Simulation summary

With WC, we obtain for rhombohedral PtGeSTe [R3m] a volume per atom of 19.7 Å³ per atom.
With PBEsol, we obtain for HfGeO4 [Pmn21] (+1.6% biaxial strain in the (001) plane) a volume per atom of 17.8 Å³ per atom. As measured, unstrained HfGeO4 (I41/a) has a volume of 10.34 Å³/atom (diffraction).
Calculations on zinc-blende BP [F-43m] with LDA yield a volume per atom of 11.5 Å³ per atom. As measured, BP (F-43m) has a volume of 11.77 Å³/atom (diffraction).
Calculations on tetragonal NaBiSn2O6 (sodium bismuth tin oxide) [P4mm] with MACE-MPA-0 (machine-learned potential) yield a volume per atom of 14.0 Å³ per atom.
With PBEsol, we obtain for MnP-type iron monophosphide (under biaxial strain of -2% in the (001) plane) (remark: not the ground state) a volume per atom of 10.6 Å³ per atom. As measured, unstrained FeP (Pnma) has a volume of 11.80 Å³/atom (diffraction).
With MACE-MPA-0 (machine-learned potential), we obtain for hexagonal intermetallic WRu [P-6m2] a volume per atom of 15.1 Å³ per atom.
Calculations on rhombohedral LiMnF3 (lithium manganese fluoride) [R-3] (under biaxial strain of -1.5% in the (11-20) plane) with r2SCAN yield a volume per atom of 10.8 Å³ per atom.
Calculations on 24R-silicon carbide with Tersoff (force field) yield a volume per atom of 9.8 Å³ per atom. Experiment gives it a volume of 10.37 Å³/atom (24-layer polytype, diffraction).
With PBEsol, we obtain for TlGaTi2S6 [Pmm2] a volume per atom of 24.1 Å³ per atom.
With PET-OMat-S (machine-learned potential), we obtain for orthorhombic intermetallic Hf2MoMnAl2 [Amm2] (under biaxial strain of -1% in the (010) plane) a volume per atom of 16.5 Å³ per atom.
Calculations on Zn2GaAl3O8 [Cm] (+0.8% biaxial strain in the (100) plane) with PBEsol yield a volume per atom of 10.2 Å³ per atom.
Calculations on monoclinic ordered Zr0.25Ti0.75Si [Pm] (under biaxial strain of +2.4% in the (100) plane) with PET-MAD-S 1.6 (machine-learned potential) yield a volume per atom of 16.2 Å³ per atom.